DFT results

Within r²SCAN, PbBi2TiO6 in No. 146 is found to have a B_0 of 84 GPa.
Within GGA-PBE, SrLuGaO4 in I4mm is found to have an average volume per atom of 13 Å^3/atom.
ordered CuAl0.5Ga0.5S2 in No. 164 was studied in PBEsol0, where its calculated direct gap E_g,dir equals 2.511 eV.
Within r²SCAN, cubic HfO2 in Fm-3m is found to have an average volume per atom of 11 Å^3/atom. As measured, it has a volume of 11.15 Å³/atom (diffraction).
B2NP in P3m1 (at 2 GPa) was studied in DFT-LDA (remark: doubtful: the average over energy may be far from the value at the Fermi level itself, and can even change the other way), where its D(E) averaged from about 0.4 eV below to about 0.4 eV above E_F equals 0.225 states/eV per atom.
SnHfS2Se2 in No. 164 was studied in SCAN, where its calculated direct gap E_g,dir equals 1.386 eV.
CoMn3Te4 in C2/m was studied in GGA-PBE, where its DOS at the Fermi level equals 0.511 states/eV per atom, its spin polarization near the Fermi level equals 27.65 % and its max. atomic spin moment m_s equals 3.779 μB.
ordered Sn0.125Si0.875C in No. 156 ([0001] axis strained uniaxially by -1%) was studied in GFN1-xTB (tight binding), where its average volume per atom equals 11 Å^3/atom.
Within PET-OMat-S (machine-learned potential), cubic caesium lead triiodide (external pressure of 2 GPa) (remark: without LO-TO splitting) is found to have a maximum zone-center phonon frequency (no LO-TO splitting) of 101 cm^-1.
HfTaPtZn in No. 99 was studied in GGA-PBEsol, where its E_form equals -0.3 eV atom⁻¹.
Within r²SCAN+D3(BJ), ordered MoReS0.5Se3.5 in No. 156 (external pressure of 2 GPa) is found to have a D(E) averaged from about 0.4 eV below to about 0.4 eV above E_F of 0.549 states/eV per atom.
Ga2AlN3 in No. 156 (ordered P3m1 structure with 17% unlike-atom pairs) was studied in PET-OMAD-S (machine-learned potential), where its average volume per atom equals 11 Å^3/atom.